tetragonal AgPS4Zn (I-4) | hybrid DFT (HSE06) | calculated min. direct gap 3.68 eV [expt.: AgPS4Zn (Pna21): band gap = 2.76 eV (powder, optical gap)]
orthorhombic O2Te (P212121) | hybrid DFT (HSE06) | calculated min. direct gap 4.44 eV [expt.: O2Te (alpha-O2Te (paratellurite), P41212): smallest direct gap = 3.79 eV (powder, diffuse reflectance spectroscopy)]
trigonal CsH2K (P3m1) | hybrid DFT (HSE06) | calculated min. direct gap 3.87 eV
AgO4Re scheelite | hybrid DFT (HSE06) | calculated min. direct gap 4.25 eV | calculated E_gap with SO coupling 4.12 eV | mass density 6.65 g cm⁻³ | decomposition energy ΔEd (compound minus competing phases) -146 meV/atom [expt.: density = 7.05 g/cm³ (298 K)]
SrZn2N2 (P-3m1) | hybrid DFT (HSE06) | calculated min. direct gap 1.66 eV [expt.: band gap = 1.6 eV (powder)]
orthorhombic F12Mg3Ni2 (Cmmm) | r2SCAN+U | calculated min. direct gap 1.29 eV
VOF (Pna21) | r2SCANh | calculated min. direct gap 1.14 eV | mass density 4.45 g cm⁻³ [expt.: VOF (rutile, P42/mnm): density = 4.41 g/cm³ (X-ray density, X-ray cell)]
FrAu3S2 (C2) | HSEsol | calculated min. direct gap 3.59 eV | mass density 6.63 g cm⁻³ | decomposition energy ΔEd (compound minus competing phases) 36 meV/atom
SO2F2 (P41212) | r2SCAN+D4 | calculated min. direct gap 7.03 eV
rhombohedral Co3Se4V (R3m) | r2SCAN+rVV10 | calculated min. direct gap 0.88 eV
tetragonal AlCrF6Tl2 (I4/mmm) | r2SCANh | calculated min. direct gap 1.72 eV | mass density 6.50 g cm⁻³
cubic BF4Tl (F-43m) | hybrid DFT (HSE06) | calculated min. direct gap 7.58 eV | mass density 2.24 g cm⁻³ | decomposition energy ΔEd (compound minus competing phases) 54 meV/atom